Calculated properties

According to rev-vdW-DF2, Sn₃Cl₂Br₄ in P-3m1, trigonal has a ΔHf of -1.0 eV/atom.

According to PET-OMat-S (machine-learned potential), Nb5Al2C2N in R-3m has a B0 of 183 GPa.

According to HSE06, Ba₂Sr₂SiGeS₈ in Pm, monoclinic has an atomic volume of 26 A^3/atom.

At the SevenNet-0 (machine-learned potential) level, HfW₄Si₃C₈ in P3m1, trigonal (-1.5% (0001) biaxial strain) shows a strain energy of 1.174 meV atom⁻¹ and an average in-plane stress (tensile positive) of -1.341 GPa.

At the HSE06 level, PZO (PbZrO₃) in Amm2, orthorhombic (uniaxial [001] strain of -0.75%) shows an atomic volume of 15 A^3/atom. In the lab, unstrained PbZrO3 (Amm2) shows a volume of 14.36 Å³/atom (diffraction).

At the PBEsol+DMFT level, Ta2Co2Ag in P4/mbm shows a max. long-lived d moment (PM state) of 0.144 μB, a max. instantaneous d moment of 1.437 μB and a quasiparticle mass enhancement 1/Z of 1.189.

At the LDA level, D03 triiron aluminide shows a total magnetic moment per atom of 0.8 Bohr magnetons per atom. In experiments on Fe3Al (Fm-3m), the saturation moment per atom is 1.3 μB.

At the PBEsol level, Mg₆Pd₈SbAs in P2/m, monoclinic (+1% (001) biaxial strain) shows a DOS near EF (about ±0.4 eV) of 0.347 states/eV per atom, a strain energy of 2.125 meV atom⁻¹ and an average in-plane stress (tensile positive) of 2.137 GPa.

According to LDA (VWN), TiTaFeCo in F-43m, cubic (-2% (001) biaxial strain) has a DOS near EF (about ±0.2 eV) of 1.238 states/eV per atom, a Fermi velocity averaged over the Fermi surface of 2.784 10⁵ m/s, a degree of spin polarisation around EF of 1.39 % and a maximum site-projected spin moment of 0.492 μB.

According to PET-OMat-S (machine-learned potential), Ta₃Zr₃VBi₂ in P-62m, hexagonal has a ΔHf of 0.0 eV/atom.

According to r2SCAN, nickel nitride (Ni₃N) in P6₃22, hexagonal (uniaxial strain ∥ [11-20]: -3%, transverse dimensions constant) has a mean distance to the closest neighbouring atom of 1.848 Å, a shortest center-to-vertex distance in the Ni coordination polyhedron of 1.844 Å and a distance from nickel to the furthest atom in its first coordination sphere of 1.860 Å.

According to r2SCAN, Mn₂Hf₂CSi₂ in I4/mmm, tetragonal (remark: doubtful) has an atomic volume of 14 A^3/atom.